[MACE-MPA-0 (machine-learned potential)] Dion–Jacobson layered perovskite Ca2CsNb3O10 (P4/mmm, #123): formation enthalpy = -2.85 eV atom⁻¹
[PBEsol] Zr4CN2 (I4/mmm): N(E) within ~0.2 eV of E_F = 0.508 states/eV per atom
[CHGNet 0.3.0 (machine-learned potential)] indium(III) antimonide (Pmmn, #59): volume per atom = 29.4 Å³/atom [expt.: InSb (F-43m): volume = 33.85 Å³/atom (diffraction)]
[PBE] Tl2CrMnCl6 (P4/mmm), -1% uniaxial strain along [100]: volume per atom = 25.1 Å³/atom
[optB88-vdW] ZrMoSe3Te (P3m1), -2.4% biaxial strain in the (0001) plane: volume per atom = 24.2 Å³/atom
[PBE] CdSSeZn (Pmm2, #25): modulus of rigidity (Hill average) = 21.72 GPa, Young's modulus (Voigt–Reuss–Hill average) = 57.63 GPa, Poisson's ratio (Voigt–Reuss–Hill average) = 0.327, longitudinal sound speed in the polycrystalline material = 4.169 km/s, transverse wave speed c_T in a polycrystalline solid = 2.115 km/s
[SevenNet-l3i5 (machine-learned potential)] NbO6Sr2Zr (P4/mmm, #123): formation enthalpy = -2.95 eV atom⁻¹
[PET-OMat-S+D3(BJ) (machine-learned potential)] Ba2CaTeO6 (Fm-3m), at 3 GPa: volume per atom = 14.7 Å³/atom